## trigonal TaRuCN in P3m1, No. 156
r2SCAN+D3(BJ) results
theoretical band gap: 0.00 eV

## diamond (carbon)
HSE06@PBE results
theoretical band gap: 5.28 eV
measured: band gap 5.47 eV (diamond II)

## face-centered cubic platinum, pressurized to 3 GPa
PW91 results
theoretical band gap: 0.00 eV
measured: Pt (Fm-3m) at ambient pressure: band gap 0 eV (a metal, no gap)

## tetragonal calcium molybdate in I4₁/a, No. 88, with the lattice vectors of SrMoO₄
HSE06@PBE results
theoretical band gap: 5.30 eV
measured: unstrained CaMoO4 (I41/a): band gap 4.76 eV (single crystal, optical absorption edge)

## tetragonal LaRu₂P₂ in I4/mmm, No. 139
WC results
theoretical band gap: 0.00 eV
measured: band gap 0 eV (a metal, no gap)

## hexagonal ScAuGe in P6₃mc, No. 186, +1% equibiaxial strain in (0001)
GGA-PBE results
theoretical band gap: 0.00 eV

## B1 magnesia, [001]–[110] shear strain: +1.5%
HSE06@PBE results
theoretical band gap: 6.41 eV
measured: unstrained MgO (Fm-3m): band gap 7.8 eV (direct)

## rock-salt PbSe in Fm-3m, at 6 GPa
GGA-PBE results
remark: doubtful: so small a gap may close between the k-points
theoretical band gap: 0.08 eV
measured: PbSe (rocksalt, Fm-3m) at ambient pressure: band gap 0.26 eV (direct)